{"formula": "cubic C1 Pd3 Pu1", "sg": "Pm-3m, No. 221", "xc": "DFT (PBEsol)", "formation energy [eV per atom]": 0.0}
{"formula": "BaSrAgBi", "sg": "F-43m", "xc": "PET-OMAD-S (machine-learned potential)", "volume [Å³ per atom]": 33}
{"formula": "tetragonal Cr4 Hf1 In3", "sg": "P4/mmm, No. 123", "xc": "DFT (PBEsol)", "lowest optical phonon at the zone centre (negative if imaginary) [cm⁻¹]": 74.14}
{"formula": "tetragonal Mo1 Rh8", "sg": "I4/mmm, No. 139", "xc": "DFT (PBEsol)", "density of states within about 0.2 eV of the Fermi level [states/eV per atom]": 0.999}
{"formula": "NbRuAl", "sg": "Amm2", "xc": "PET-MAD-S 1.6 (machine-learned potential)", "lowest optical phonon at the zone centre (negative if imaginary) [cm⁻¹]": 40.48}
{"formula": "tetragonal Cr1 In2 Ir2 Ni1 Ti2", "sg": "P-4m2, No. 115", "xc": "r2SCAN meta-GGA", "remark": "doubtful", "elastic constant C44 [GPa]": 89.81, "largest spin moment on one atom [μB]": 3.371, "orbital moment of the most magnetic element [μB]": 0.004}
{"formula": "V2RhPt", "sg": "Cmmm", "xc": "MACE-MPA-0 (machine-learned potential)", "formation energy [eV per atom]": -0.5}
{"formula": "triclinic Br1 Cu2 Ga4 I1 S6", "sg": "P1, No. 1", "case": "P = 3 GPa", "xc": "HSE06 hybrid DFT", "lattice constant a [Å]": 6.463, "lattice constant b [Å]": 7.337, "lattice constant c [Å]": 7.568, "density [g/cm³]": 4.502, "mean distance to the nearest neighbour [Å]": 2.283, "shortest distance from Ga to its first shell of neighbours [Å]": 2.249}
{"formula": "triclinic C32H34N2O2S2", "sg": "P-1, No. 2", "xc": "rVV10", "remark": "doubtful: the cell isn't fully relaxed", "volume [Å³ per atom]": 9, "experimental value": "volume 9.44 Å³/atom (173 K, diffraction)"}
{"formula": "Ruddlesden–Popper Sr3V2O7", "case": "ε_[100] = +3.6%, uniaxial", "xc": "DFT (PBEsol)", "net magnetic moment [μB per atom]": 0.0}
{"formula": "trigonal Co3 Pt2", "sg": "P-3m1, No. 164", "xc": "EAM (force field)", "bulk modulus [GPa]": 216}
{"formula": "rhombohedral C6 Nb5 Ta1", "sg": "R32, No. 155", "xc": "DFT-LDA", "density of states within about 0.4 eV of the Fermi level [states/eV per atom]": 0.431}
{"formula": "tetragonal Ag2 Ca3 Ga1", "sg": "P4/mmm, No. 123", "xc": "r2SCAN meta-GGA", "bulk modulus [GPa]": 41}
{"formula": "hexagonal Au2 Ba1 Si1", "sg": "P6_3/mmc, No. 194", "xc": "r2SCAN meta-GGA", "remark": "without LO-TO splitting", "highest zone-center phonon frequency [cm⁻¹]": 213}
{"formula": "monoclinic C6H3Cl2NO2", "sg": "P2_1/m, No. 11", "case": "P = 2 GPa", "xc": "DSH", "calculated smallest direct gap [eV]": 4.625}
{"formula": "hexagonal Co5 Ir1", "sg": "P-62m, No. 189", "case": "+1.2% [1-100]/[0001] shear strain", "xc": "vdW-DF-C09", "density of states within about 0.2 eV of the Fermi level [states/eV per atom]": 1.342, "spin polarisation near the Fermi level [%]": 2.18, "largest spin moment on one atom [μB]": 1.589}
{"formula": "triclinic Cd4 Hf3 O12 Sn1", "sg": "P-1, No. 2", "xc": "HSE06 hybrid DFT", "calculated band gap [eV]": 3.8}
{"formula": "orthorhombic Hf5 Ir1", "sg": "Cmmm, No. 65", "case": "P = 4 GPa", "xc": "r2SCAN meta-GGA", "volume [Å³ per atom]": 19}
{"formula": "Ag3VF7", "sg": "Cm", "case": "on the lattice of Ag3MnF7", "xc": "PBEsol+DMFT", "largest lasting moment of a d shell in the paramagnet [μB]": 1.952, "largest instantaneous moment of a d shell [μB]": 2.146}
{"formula": "Al2Si2S5O", "sg": "Cm", "xc": "SevenNet-l3i5 (machine-learned potential)", "volume [Å³ per atom]": 18}
{"formula": "B7NP3As3", "sg": "R3m", "xc": "r2SCAN meta-GGA", "volume [Å³ per atom]": 12}
{"formula": "Sc5Ge3", "sg": "P63/mcm", "xc": "r2SCAN meta-GGA", "volume [Å³ per atom]": 20}
{"formula": "monoclinic C22H18N4O6S2", "sg": "P2_1/c, No. 14", "case": "ε_[100] = +1.5%, uniaxial", "xc": "DFT-LDA", "calculated smallest direct gap [eV]": 1.521}
{"formula": "Cd2ZnS2Se", "sg": "P3m1", "xc": "DFT (PBEsol)", "mean electron effective mass [electron masses]": 0.10}
{"formula": "rhombohedral Na1 Sc1 Te2", "sg": "R-3m, No. 166", "xc": "DFT (PBEsol)", "median energy of the optical transitions [eV]": 3.396}
{"formula": "orthorhombic ordered InAs0.2Sb0.8", "sg": "Cmmm, No. 65", "xc": "HSE06 hybrid DFT", "remark": "doubtful: it includes the strain energy of another functional's geometry", "formation energy [eV per atom]": 0.1}
{"formula": "wurtzite CdTe", "sg": "P6_3mc, No. 186", "case": "+4.5% [0001]/[11-20] shear strain", "xc": "SCAN+rVV10", "hole mass (harmonic mean over directions) [m_e]": 0.206, "energy relative to the unstrained cell [meV/atom]": 1.598, "shear stress [GPa]": 0.430, "experimental value": "unstrained CdTe (zincblende, F-43m): hole mass 0.66 m_e (77 K)"}
{"formula": "Hf2SnS4Se2", "sg": "P3m1", "case": "at 1 GPa", "xc": "OFR2", "hole mass (harmonic mean over directions) [m_e]": 0.332}
{"formula": "hexagonal Ba1 Ni2 Ru3", "sg": "P6/mmm, No. 191", "xc": "r2SCAN meta-GGA", "lowest optical phonon at the zone centre (negative if imaginary) [cm⁻¹]": -156.0}
{"formula": "cubic Al1 Fe3", "sg": "Fm-3m, No. 225", "case": "ε_[110] = +0.75%, uniaxial", "xc": "PET-OMat-S (machine-learned potential)", "volume [Å³ per atom]": 12}
{"formula": "orthorhombic In1 Mo1 O4", "sg": "Cmmm, No. 65", "xc": "r2SCAN meta-GGA", "volume [Å³ per atom]": 12}
{"formula": "hexagonal ordered NaSe0.5S0.5", "sg": "P6_3mc, No. 186", "case": "+1.6% biaxial (10-10) strain at constant perpendicular cell length", "xc": "vdW-DF2", "hole mass (harmonic mean over directions) [m_e]": 0.803}